Crystal; Space group; Case; Theory; Remark; Magnetization M [μB/atom]; lab value
VSe2; P-3m1; sheet, 4 layers; PBE; not the ground state; 0.22; -
CoCu; P-6m2; (11-20) surface, 3.7 Å film; vdW-DF-cx; -; 0.89; -
Fe3Ni(010) slab; #65; 5.8 Å film; WC; -; 2.17; -
bcc iron; #229; -; PBEsol; -; 2.16; saturation moment per atom 2.219 μB (0 K)
rutile molybdenum dioxide(100) slab; #136; 7.0 Å film; LDA; doubtful; 0.08; -
Mn2RuGe; Ama2; -; RPBE; doubtful; 0.50; -
PdNi4; R-3m; (10-11) surface, 8.9 Å film; PBE; -; 0.62; -
VNbO4; #44; -; PBE; -; 0.33; -
VAlO3(0001) slab; #148; 18.2 Å film; PBE; -; 0.40; -
α-TiCl3; R-3; sheet, 2 layers; WC; -; 0.25; -
C38-type manganese aluminum germanide(001) slab; -; 5.8 Å film; LDA; -; 0.73; -
CdCo2Sb2P6O24; #148; -; PBE+U; -; 0.23; -
L10 NiFe; P4/mmm; -; r2SCAN; -; 1.73; Fe0.5Ni0.5 (alloy, Fm-3m): saturation moment per atom 1.65 μB (magnetisation)
MnFePtNi(110) slab; #99; 5.7 Å film; r2SCAN; -; 2.07; -
FePt2Ni; #47; -; PBEsol; -; 1.02; -
sodium cobalt oxide(010) slab; #59; 4.3 Å film; PBEsol; -; 0.50; -
MoFe(010) slab; #67; 4.2 Å film; PBEsol; -; 1.10; -
Heusler TiCo2Sn(110) slab; #225; 8.5 Å film; r2SCAN; doubtful; 0.30; -
FePd2Ni4; #12; -; PBEsol; -; 0.86; -
cobalt(II) oxide; -; (001) thin film, about 12 Å thick, with Mn for the outermost Co; rVV10+U; -; 1.79; -
BaSrZrRuO6; Cm; -; LDA; -; 0.14; -
MoMn(010) slab; #65; 8.5 Å film; WC; doubtful; 0.79; -
perovskite gadolinium scandate(100) slab; -; 5.8 Å film; PBE; -; 1.40; -
Fe2CoNi; P4/mmm; (110) surface, 6.2 Å film; PBE; -; 2.09; -
Cs2CoNiCl6; #164; -; HSE06; -; 0.50; -
VSnS4; #10; free-standing 2D crystal, 1 layer; vdW-DF-cx; -; 0.11; -
VHfS4; #10; free-standing 2D crystal, 1 layer; PBE+D3(BJ); -; 0.17; -
L12 PtNi3; -; -; r2SCAN; -; 0.73; saturation moment per atom 0.415 μB (Cu3Au type, 0 K, ordered state)
VCrP2Se8; C2; sheet, 2 layers; LDA; -; 0.39; -
vanadium digermanide(0001) slab; #180; 10.9 Å film; r2SCAN; -; 0.32; -
Na2FeCdAs2; P-4m2; (001) surface, 21.6 Å film; PBEsol; -; 0.58; -
CoNiCu(11-20) slab; #156; 6.2 Å film; RPBE; -; 0.80; -